Computed values

orthorhombic lanthanum orthoferrite, r2SCAN+U relaxed structure / G0W0@r2SCAN+U / calculated band gap 3.79 eV
Hg3AsS4Br (space group P63mc), on the r2SCAN structure / G0W0@PBE / calculated band gap 2.46 eV [lab value: band gap 2.43 eV (optical absorption)]
BaCuTeF (space group P4/nmm) / r2SCAN+rVV10 / calculated band gap 1.17 eV [lab value: band gap 2.3 eV (298 K, bulk sample)]
neodymium hexaboride (space group Pm-3m) / MS2 (remark: 4f levels left out) / calculated band gap 0.00 eV